rock-salt AlN; PET-OMat-S+D3(BJ) (machine-learned potential); volume 8.2 Å³/atom; vs experiment: AlN (P63mc): volume = 10.43 Å³/atom (diffraction)
Ni₃PtSi₄ in Pm, monoclinic; r2SCAN+rVV10; formation energy -0.53 eV/atom